At the r²SCAN + spin-orbit coupling level, electrons in Cd2Ge2AsP3 in C2 shows a S at carrier concentration 1e+18 cm⁻³ and T = 600 K of -283 μV K⁻¹, a S at carrier concentration 1e+19 cm⁻³ and T = 600 K of -133 μV K⁻¹ and a S at carrier concentration 1e+20 cm⁻³ and T = 600 K of -129 μV K⁻¹. At the DFT (r2SCAN) level, Ca2SnO4 in Pbam, orthorhombic shows an average linear CTE at 100 K of 3.7 ppm/K, an average linear CTE at 200 K of 7.8 ppm/K, an average linear CTE at 300 K of 9.7 ppm/K, an average linear CTE at 400 K of 10.5 ppm/K, an average linear CTE at 500 K of 11.0 ppm/K and an average linear CTE at 700 K of 11.4 ppm/K. According to r²SCAN + spin-orbit coupling, LiErGe in P-62m, hexagonal (remark: The undoped crystal's own electrons and holes change the coefficient by 10 μV/K or more up to 10²⁰ per cm³ at 300 K, up to 10²⁰ at 600 K and up to 10²¹ at 900 K, and the second set's often at heavier doping and lower temperature too. Those values, of which some even have their sign reversed, hang on the overlap, and on giving electrons and holes the same relaxation time. r2SCAN can close a real gap. In the DFT code and without spin-orbit coupling, HSE06 gives these bands no gap) has an electrical conductivity per relaxation time σ/τ of the undoped material at 300 K of 14 ×10¹⁸ per Ω m s, an electrical conductivity per relaxation time σ/τ of the undoped material at 600 K of 19 ×10¹⁸ per Ω m s and an electrical conductivity per relaxation time σ/τ of the undoped material at 900 K of 25 ×10¹⁸ per Ω m s. According to r²SCAN+U, Mg2NbMoO6 in R3, rhombohedral (evaluated at temperature T = 300 K) has a lattice thermal conductivity κ_L of 8.9 W m⁻¹ K⁻¹, a lattice thermal conductivity κ_pure of isotopically pure material of 9.0 W m⁻¹ K⁻¹, a lattice thermal conductivity including grain-boundary scattering (100 nm grains) of 5.5 W m⁻¹ K⁻¹, a thermal diffusivity α (lattice only) of 3.1 mm²/s, a volumetric specific heat at constant volume of 2.83 MJ/(m³ K) and a heat-capacity-weighted anharmonic linewidth (% of frequency) of 1.7. According to DFT (r2SCAN), Cu2InAlS4 in I-42m, tetragonal (evaluated at temperature T = 600 K) has a median mean free path of heat carriers of 84 nm, a median v_g (heat carriers) of 2.7 km/s and a median phonon scattering time for heat-carrying modes of 22 ps. According to r²SCAN + spin-orbit coupling, electrons in HfTiO4 in P-1 (remark: The electrons are so heavy that they may hop rather than move in bands, which the calculation assumes) has a S at carrier concentration 1e+18 cm⁻³ and T = 300 K of -778 μV K⁻¹, a S at carrier concentration 1e+19 cm⁻³ and T = 300 K of -579 μV K⁻¹, a S at carrier concentration 1e+20 cm⁻³ and T = 300 K of -382 μV K⁻¹ and a S at carrier concentration 1e+21 cm⁻³ and T = 300 K of -192 μV K⁻¹. At the DFT (r2SCAN) level, Ba2CaMgAl2F14 in C2/c shows an ω_max of 713 cm-1, a highest Γ-point LO phonon wavenumber of 713 cm-1, an average phonon frequency of 301 cm-1, a Debye temperature from the first moment of the phonon density of states of 578 K, a largest frequency gap in the phonon band structure of 37 cm-1 and a ZPE of 56.1 meV per atom. According to DFT (r2SCAN), Ba3SrNb2O9 in P6_3/m, hexagonal has an average Ba vibrational frequency ω_av of 91 cm-1, an average Sr vibrational frequency ω_av of 161 cm-1, an average Nb vibrational frequency ω_av of 254 cm-1 and an average O vibrational frequency ω_av of 375 cm-1. According to DFT (r2SCAN), TiO2-II in Pbcn has an ω_max of 850 cm-1, a highest Γ-point LO phonon wavenumber of 850 cm-1, an average phonon frequency of 393 cm-1, a Debye temperature from the first moment of the phonon density of states of 753 K, a largest frequency gap in the phonon band structure of 8 cm-1 and a ZPE of 73.0 meV per atom. In the lab, TiO2 (phase not stated) shows a Debye temperature of 760 K (calorimetric, low-temperature limit). At the DFT (r2SCAN) level, MgRh2SnO6 in R3, rhombohedral (evaluated at temperature T = 300 K) shows a lattice thermal conductivity κ_L of an individual 100 nm crystallite along the a axis of 11 W m⁻¹ K⁻¹, a lattice thermal conductivity along the b axis within a single 100 nm grain of 11 W m⁻¹ K⁻¹ and a lattice thermal conductivity along the c axis within a single 100 nm grain of 11 W m⁻¹ K⁻¹. According to r²SCAN+rVV10 and r²SCAN, Hg3AsSe4I in P63mc has a frequency of the strongest IR mode of 135 cm-1, an absolute infrared intensity of the most intense band of 405 km/mol, a sum of IR intensities of 1127 km/mol and a highest polar longitudinal optical phonon frequency of 273 cm-1. At the DFT (r2SCAN) level, BaSO4 in Pnma (at 300 K) shows an upper cut-off frequency enclosing 50% of the integrated spectral thermal conductivity κ(ω) of 45 cm-1 and an upper cut-off frequency enclosing 90% of the integrated spectral thermal conductivity κ(ω) of 166 cm-1. At the DFT (r2SCAN) level, Be2Sn2As3P in C2 shows a frequency of the strongest IR mode of 542 cm-1, an absolute infrared intensity of the most intense band of 524 km/mol, a sum of IR intensities of 2027 km/mol and a highest polar longitudinal optical phonon frequency of 556 cm-1. At the r²SCAN+U level, NiSnO3 in R3c, rhombohedral (evaluated at temperature T = 300 K) shows a κ_lat (a axis) of 19 W m⁻¹ K⁻¹, a phonon thermal conductivity along b of 19 W m⁻¹ K⁻¹ and a c-axis phonon thermal conductivity k_ph of 22 W m⁻¹ K⁻¹. According to r²SCAN + spin-orbit coupling, Sc4GeTe4 in C2/m, monoclinic (remark: The undoped crystal's own electrons and holes change the coefficient by 10 μV/K or more up to 10²⁰ per cm³ at 300 K, up to 10²⁰ at 600 K and up to 10²⁰ at 900 K, and the second set's often at heavier doping and lower temperature too. Those values, of which some even have their sign reversed, hang on the overlap, and on giving electrons and holes the same relaxation time. r2SCAN can close a real gap. HSE06 gives these bands no gap) has an intrinsic S at 300 K of -21 μV K⁻¹, an intrinsic S at 600 K of -31 μV K⁻¹ and an intrinsic S at 900 K of -34 μV K⁻¹. According to r²SCAN + spin-orbit coupling, n-type carriers in SrSnV2O8 in C2/c, monoclinic has a S at carrier concentration 1e+18 cm⁻³ and T = 900 K of -792 μV K⁻¹, a S at carrier concentration 1e+19 cm⁻³ and T = 900 K of -594 μV K⁻¹, a S at carrier concentration 1e+20 cm⁻³ and T = 900 K of -395 μV K⁻¹ and a S at carrier concentration 1e+21 cm⁻³ and T = 900 K of -192 μV K⁻¹. According to r²SCAN+U and HSE06, Zn2Fe3VO8 in C2/m, monoclinic has a static dielectric constant ε_0 of 15. According to r²SCAN + spin-orbit coupling, holes in Pt5PbSi in P4/mmm (remark: The undoped crystal's own electrons and holes change the coefficient by 10 μV/K or more up to 10²¹ per cm³ at 300 K, up to 10²¹ at 600 K and up to 10²¹ at 900 K, and the second set's often at heavier doping and lower temperature too. Those values, of which some even have their sign reversed, hang on the overlap, and on giving electrons and holes the same relaxation time. HSE06 gives these bands no gap) has a S at carrier concentration 1e+18 cm⁻³ and T = 300 K of -5 μV K⁻¹, a S at carrier concentration 1e+19 cm⁻³ and T = 300 K of -5 μV K⁻¹, a S at carrier concentration 1e+20 cm⁻³ and T = 300 K of -5 μV K⁻¹ and a S at carrier concentration 1e+21 cm⁻³ and T = 300 K of -2 μV K⁻¹. At the DFT (r2SCAN) level, BaSrCuO3 in C2/m, monoclinic (evaluated at temperature T = 300 K) shows a median mean free path of heat carriers of 38 nm, a median v_g (heat carriers) of 2.8 km/s and a median phonon scattering time for heat-carrying modes of 13 ps. At the DFT (r2SCAN) level, La4Al2O9 in P2_1/c, monoclinic (evaluated at temperature T = 600 K) shows an upper cut-off frequency enclosing 50% of the integrated spectral thermal conductivity κ(ω) of 42 cm-1 and an upper cut-off frequency enclosing 90% of the integrated spectral thermal conductivity κ(ω) of 230 cm-1. According to r²SCAN+rVV10, Tl2HgSiSe4 in I-42m, tetragonal has a shortest Si–Se bond length of 2.30 Å, a shortest Hg–Se bond length of 2.70 Å and a shortest Tl–Se bond length of 3.29 Å. According to r²SCAN+rVV10, BaMg2P2 in P-3m1, trigonal has a Ba c-axis RMS displacement at 298 K of 0.092 Å, an rms displacement of Ba perpendicular to c at 298 K of 0.091 Å, a Mg c-axis RMS displacement at 298 K of 0.089 Å, an rms displacement of Mg perpendicular to c at 298 K of 0.096 Å, a P c-axis RMS displacement at 298 K of 0.084 Å and an rms displacement of P perpendicular to c at 298 K of 0.085 Å. At the DFT (r2SCAN) level, α-Ga2O3 in R-3c shows a static dielectric constant ε_0 of 14. In the lab, Ga2O3 (alpha, corundum, R-3c) shows a static permittivity of 12.14 (film, in the basal plane, 300 K, infrared ellipsometry with LST relation). According to DFT (r2SCAN), Ni2AlSi in P6_3/mmc, hexagonal has a plasma energy ħω_p of 5.9 eV, an rms electron speed at E_F of 0.78 ×10⁶ m/s, a logarithmic average phonon frequency ω_log of 26 meV, an Allen–Dynes root-mean-square phonon frequency ω_2 of 31 meV, an EPC constant λ × second moment of the phonon energy ⟨ω²⟩ of 170 meV² and a phonon energy at which the cumulative electron-phonon coupling λ(ω) reaches half its total of 26 meV. At the DFT (r2SCAN) level, K3YF6 in P2_1/c, monoclinic shows an ω_max of 470 cm-1, a highest Γ-point LO phonon wavenumber of 470 cm-1, an average phonon frequency of 193 cm-1, a Debye temperature from the first moment of the phonon density of states of 371 K, a largest frequency gap in the phonon band structure of 104 cm-1 and a ZPE of 36.0 meV per atom. At the DFT (r2SCAN) level, CaCu2Al2 in I4/mmm, tetragonal shows an enthalpy of formation of -0.3 eV atom⁻¹. At the DFT (r2SCAN) level, ZrNi2Al5 in I4/mmm, tetragonal shows an ω_p (E ∥ a) of 4.7 eV and a plasma energy along the c axis of 2.9 eV. At the DFT (r2SCAN) level, MgZrTeO6 in P-31c, trigonal (evaluated at temperature T = 600 K) shows a median mean free path of heat carriers of 8.9 nm, a median v_g (heat carriers) of 3.2 km/s and a median phonon scattering time for heat-carrying modes of 2.5 ps. At the HSE06 + spin-orbit coupling level, Pb3SnTe4 in Pm-3m, cubic shows a n_i(300 K) of 4.1e+18 per cm³, a n_i(600 K) of 9.2e+18 per cm³ and a n_i(900 K) of 1.9e+19 per cm³. According to DFT (r2SCAN), MgZnS2 in P3m1, trigonal (evaluated at temperature T = 600 K) has an upper cut-off frequency enclosing 50% of the integrated spectral thermal conductivity κ(ω) of 55 cm-1 and an upper cut-off frequency enclosing 90% of the integrated spectral thermal conductivity κ(ω) of 135 cm-1. According to DFT (r2SCAN), AgHg2BS4 in Pmn21 (remark: signs depend on the cell's orientation) has a piezoelectric stress constant (e15) of 0.41 C/m², a piezoelectric stress constant (e24) of 0.31 C/m², a piezoelectric stress constant (e31) of 0.30 C/m², a piezoelectric stress constant (e32) of 0.46 C/m² and a piezoelectric stress constant (e33) of -0.64 C/m². According to HSE06 + spin-orbit coupling, ZrSe2 in R-3m, rhombohedral has a Seebeck tensor component S_aa at 600 K without doping of 17 μV K⁻¹, a Seebeck tensor component S_aa at 900 K without doping of -40 μV K⁻¹, a S_c (undoped, 600 K) of -202 μV K⁻¹ and a S_c (undoped, 900 K) of -65 μV K⁻¹.